Simulation summary

With r2SCAN, we obtain for Sc3Co2Ge3 (Cmcm) a longest Ge–neighbour distance in the first coordination sphere of 2.452 Å.
With PBEsol, we obtain for linnaeite (cobalt(II,III) sulfide) (+0.75% biaxial strain in the (001) plane) (remark: without LO-TO splitting) a highest Γ-point phonon frequency of 434 cm-1. Measurements on Co3S4 (cubic thiospinel, Fd-3m) find a highest zone-centre phonon of 389 cm⁻¹ (film, Raman spectroscopy).